[PET-OMat-S (machine-learned potential)] rutile SnO2 (P42/mnm), at 5 GPa: elastic stiffness constant C11 = -405.9 GPa, elastic stiffness constant C12 = 808.4 GPa, elastic stiffness constant C13 = 148.4 GPa, elastic stiffness constant C33 = 397.8 GPa, elastic stiffness constant C44 = 89.69 GPa; vs lab value: SnO2 (P42/mnm) at ambient pressure: C11 262 GPa (single crystal, ultrasonic pulse superposition), C12 177 GPa (single crystal, ultrasonic pulse superposition), C33 449.6 GPa (single crystal), C44 103 GPa (single crystal, ultrasonic pulse superposition); SnO2 (cassiterite (rutile structure), P42/mnm) at ambient pressure: C13 155.5 GPa (298 K)
[MACE-MPA-0 (machine-learned potential)] NaSr2O6Cl (Fm-3m, #225): elastic stiffness constant C11 = 48.82 GPa, elastic stiffness constant C12 = 62.58 GPa, elastic stiffness constant C44 = 30.20 GPa